Computed values

## K2PtI6 [Fm-3m]
PBE results
volume: 41.2 Å^3/atom
measured: K2PtI6 (P4/mnc): volume 37.90 Å³/atom (diffraction)

## SnOS [P2_13], +1% uniaxial strain along [110]
PBE results
energy difference ΔE with respect to the unstrained lattice: 0.200 meV per atom
stress along the uniaxial loading direction (positive for tension): 0.350 GPa